crystal	symmetry	case	lab value	method	calculated lowest direct band-gap energy E_dir [eV]
Zr3TiO8	P-43m	-	-	PBE0	5.930
zinc blende cadmium monosulfide	-	-	band gap = 2.5 eV (cubic, direct)	r²SCAN	1.516
indium(II) telluride	P63/mmc	-3.6% biaxial strain in (0001), no Poisson relaxation	InTe (P63/mmc): band gap = 1.8 eV (film, 2 layers, scanning tunnelling spectroscopy)	PBEsol+D3	0.783
BaCd2P2	P-3m1	-	band gap = 1.51 eV (extrapolated with Varshni's formula, for 0 K, by photoluminescence)	HSEsol	1.569
K5NaTe3	P-62m	-	-	HSE06@PBE	1.763
CdZnSSe	P3m1	-	Cd0.5Zn0.5S0.5Se0.5 (wurtzite, P63mc): band gap = 2.43 eV (film, 300 K, optical transmission)	GGA-PBE	0.724
GeSiO4	P63	at 12 gigapascals	-	PBE0@PBE	7.390
4H-Si	P63/mmc	-	Si (Fd-3m): smallest direct gap = 3.48 eV	PBE0	2.798
lithium aluminum diselenide	R3m	-	LiAlSe2 (Pna21): band gap = 3.6 eV (powder, optical band gap)	LAK	1.501
MgSn2O5	Cmcm	-	-	GGA-PBEsol	2.108
alpha-quartz silicon(IV) oxide	P3221	-	SiO2 (P42/mnm): optical gap = 8.75 eV (single crystal, 290 K, optical absorption threshold)	GGA-PBEsol	5.905
mercury monobromide	I4/mmm	+1.6% uniaxial deformation along [100], cell otherwise fixed	-	r²SCAN	2.902
yttrium scandium indium nitride (YSc2In2N5)	Imm2	biaxially strained by +1% in the (001) plane	-	GGA-PBEsol	1.002
scandium indium oxide (ScIn3O6)	R3	-	-	GLLB-SC	4.362
SnGeO3	C2/m	+1.5% biaxial strain in (001), no Poisson relaxation	-	r²SCAN+rVV10	1.258
SrAs2O6	P-31m	-	-	vdW-DF	2.805
scandium lead niobium oxide (ScPb2NbO6)	Pmm2	-	ScPb2NbO6 (alloy, Pm-3m): band gap = 3.2 eV (optical absorption edge)	TPSS	2.443
ZnBeSeTe	Pmm2	biaxially strained by +1.2% in the (100) plane	-	HSE06@PBE	2.046
ZnCdSeTe	R3m	-	-	optB88-vdW	0.534
AlGa2SbAs2	P3m1	-	-	HSE	0.653
Pb2Na2Cl3I3	P-4m2	at 1 gigapascals	-	PBEsol+D3(BJ)	2.019
scandium yttrium aluminum nitride (Sc3Y2AlN6)	P3m1	-	-	B3LYP	3.203
indium aluminum gallium oxide (InAlGa2O6)	Cm	-	-	r²SCAN0	5.011
In5GaAl2N8	Cm	-3.6% biaxial strain in the (001) plane	-	GGA-PBEsol	0.517
BCT-zinc monoxide	-	-	ZnO (wurtzite, P63mc): band gap = 3.4 eV (300 K)	HSE06@PBE	2.564
calcium zirconium trioxide	P4mm	-	-	GW (G0W0@PBE)	5.394
barium strontium zirconium oxide (BaSrZr2O6)	P4/mmm	-	-	GGA-PBE	3.550
Hg3K2Ge2Se8	C2	-	-	GGA-PBE	1.388
magnesium cadmium zinc oxide (MgCd2ZnO4)	Pm	biaxially strained by +1.2% in the (001) plane	-	GGA-PBEsol	0.493
copper indium aluminum oxide (Cu2InAlO4)	P-6m2	+2% uniaxial strain parallel to [0001]	-	GGA-PBEsol	0.829
zinc blende gallium mononitride	F-43m	biaxially strained by +0.8% in the (001) plane	unstrained GaN (zincblende, F-43m): band gap = 3.3 eV (0 K, direct)	GW (G0W0@PBE)	2.808
W2S3Se	P-3m1	biaxially strained by -1.2% in the (0001) plane	-	DFT-LDA	1.840